Task: estimate the rVV10 result for O₃S (space group P2₁/c, No. 14) (remark: without LO-TO splitting).
Answer: highest optical phonon frequency at Γ 1429 cm-1

Task: estimate the PBEsol result for GdSnN (space group P4/nmm).
Answer: lowest q = 0 optical phonon frequency ν_opt (minus sign if imaginary) 36.76 cm-1

Task: estimate the HSE06 result for Ca2YS3 (space group P-3m1) (-1.5% uniaxial strain along [0001]).
Answer: cell volume per atom 22.0 Å³/atom

Task: estimate the PBEsol result for K₂PtS₂ (space group Immm, No. 71).
Answer: lowest q = 0 optical phonon frequency ν_opt (minus sign if imaginary) 87.69 cm-1, average high-frequency dielectric constant 5.562 and directionally averaged long-wavelength refractive index 2.358

Task: estimate the PBEsol result for GaBP2 (space group P-4m2).
Answer: Debye temperature from elastic constants 618.2 K

Q: What does r2SCAN+SOC give for La4Ru4Si3Ge (space group I4mm)?
A: The cell volume per atom is 21.8 Å³/atom.

Task: estimate the WC result for KMg₄Sb₃ (space group R3̄m, No. 166).
Answer: cell volume per atom 30.2 Å³/atom

Task: estimate the vdW-DF3-opt1 result for Se (space group Cmcm, No. 63).
Answer: lowest q = 0 optical phonon frequency ν_opt (minus sign if imaginary) 30.27 cm-1

Task: estimate the PBEsol result for Au₂BaGa₂ (space group I4/mmm, No. 139) (+0.75% uniaxial strain along [001]) (remark: without LO-TO splitting).
Answer: highest optical phonon frequency at Γ 165 cm-1

Q: What does PBEsol give for HfPtSi (space group Imm2, No. 44)?
A: The incompressibility is 198 GPa.

Q: What does PBEsol give for PbHg2ZnTe3S (space group Pmm2)?
A: The formation enthalpy is -0.20 eV/atom.

Q: What does HSE06 give for orthorhombic tridymite (O₂Si) (space group C222₁, No. 20) (+2% biaxial strain in the (100) plane, other dimensions held)?
A: The calculated direct band gap is 7.260 eV, the E_strain is 4.054 meV atom⁻¹ and the mean in-plane normal stress in the tension-positive convention is 2.084 GPa.
Experimentally, unstrained O2Si (P42/mnm) has an optical gap of 8.75 eV (single crystal, 290 K, optical absorption threshold).

Task: estimate the r²SCAN result for AlCsS₂ (space group C2/c, No. 15) (+2.4% uniaxial strain along [010], other dimensions held).
Answer: E_strain 1.255 meV atom⁻¹ and stress along the uniaxial loading direction (positive for tension) 0.519 GPa

Q: What does QSGW give for CrVO4-type InO₄P?
A: The calculated VBM–CBM gap is 6.75 eV.
In experiments on InO4P (Cmcm), the band gap is 4.5 eV (orthorhombic).

Q: What does BLYP give for ordered In₀.₅Ga₀.₁₂₅Al₀.₃₇₅P (space group P4̄m2, No. 115)?
A: The direction-averaged hole mass mh (harmonic mean) is 0.193 m0.

Task: estimate the LDA result for ScBiS (space group P4/nmm).
Answer: formation enthalpy -1.07 eV/atom

Task: estimate the GFN1-xTB (tight binding) result for In4AlGaN6 (space group Pm) (+2% uniaxial strain along [100]) (remark: without LO-TO splitting).
Answer: highest optical phonon frequency at Γ 480 cm-1

Task: estimate the SevenNet-0 (machine-learned potential) result for InN₆Sc₅ (space group Pmmm, No. 47).
Answer: formation enthalpy -1.59 eV/atom

Q: What does PET-OMAD-S (machine-learned potential) give for ordered CuHgScTe₀.₅S₂.₅ (space group P1, No. 1)?
A: The isotropic shear modulus μ (Hill approximation) is 11.63 GPa, the isotropic Young's modulus in the Voigt–Reuss–Hill (VRH) scheme is 32.81 GPa, the ν_VRH is 0.410, the aggregate compressional wave velocity VP is 3.752 km/s, the transverse wave speed cT in a polycrystalline solid is 1.462 km/s and the Debye temperature from elastic constants is 173.4 K.

Task: estimate the r²SCAN result for InY₁₀Zn (space group I4/mmm, No. 139).
Answer: mass density 4.816 g/cm3, average nearest-neighbor distance ⟨dNN⟩ 3.392 Å, cell parameter a 5.106 Å, lattice constant c 28.29 Å, mean separation ⟨d⟩ between zinc and its 8 closest neighbors 3.181 Å and mean separation ⟨d⟩ between indium and its 8 closest neighbors 3.181 Å

Q: What does HSE06 give for ordered Sn₀.₂₅Si₀.₇₅ (space group Pmmn, No. 59) (on the lattice of GeSi3)?
A: The calculated direct band gap is 0.682 eV.

Task: estimate the PBEsol result for CaHgO₂ (space group R3̄m, No. 166).
Answer: incompressibility 75 GPa

Task: estimate the r²SCAN result for AgLaO₃ (space group Ama2, No. 40).
Answer: cell volume per atom 15.0 Å³/atom

Task: estimate the r2SCAN+D3(BJ)-ATM result for NScZr (space group P6̄m2, No. 187).
Answer: formation enthalpy -1.43 eV/atom

Task: estimate the PBEsol result for Ag₂Sc₃ (space group P3̄m1, No. 164).
Answer: basal-plane resistivity scaling figure of merit (ρ0λ) 15.26 10⁻¹⁶ Ω m², product of resistivity and electron mean free path along the c direction 13.40 10⁻¹⁶ Ω m², ν_VRH 0.336, aggregate compressional wave velocity VP 4.576 km/s, transverse wave speed cT in a polycrystalline solid 2.276 km/s and Debye temperature from elastic constants 271.9 K

Q: What does DD-r2SCANH give for AsInO₄ (space group I4₁/a, No. 88) (on the lattice of BiAsO4)?
A: The calculated VBM–CBM gap is 2.86 eV.

Task: estimate the PET-OMAD-S (machine-learned potential) result for La₂S₂Se (space group Immm, No. 71).
Answer: lowest q = 0 optical phonon frequency ν_opt (minus sign if imaginary) 48.63 cm-1

Q: What does r²SCAN give for ordered In₀.₂₅Ga₀.₂₅Al₀.₅Sb₀.₅As₀.₅ (space group Cm, No. 8)?
A: The lowest q = 0 optical phonon frequency ν_opt (minus sign if imaginary) is 41.52 cm-1.

Task: estimate the r2SCAN+D3(BJ) result for ordered W₀.₅Mo₀.₅S₁.₅Se₀.₅ (space group P3m1, No. 156) (at 4 GPa).
Answer: cell volume per atom 17.4 Å³/atom

Task: estimate the HLE17 result for Al₅AsN₂P₂ (space group R3m, No. 160) (-1% uniaxial strain along [1-100]).
Answer: N(E) within ~0.2 eV of EF 0.024 states/eV per atom

Q: What does PET-MAD-S 1.6 (machine-learned potential) give for Cd3S2Se (space group Imm2)?
A: The lowest q = 0 optical phonon frequency ν_opt (minus sign if imaginary) is 43.03 cm-1, the average κL at 300 K is 7.727 W m⁻¹ K⁻¹ and the average κL at 300 K (isotopically pure) is 7.969 W m⁻¹ K⁻¹.

Q: What does r2SCAN+rVV10 give for Se₄Sn₃Te₂ (space group P3̄m1, No. 164)?
A: The formation enthalpy is -0.31 eV/atom.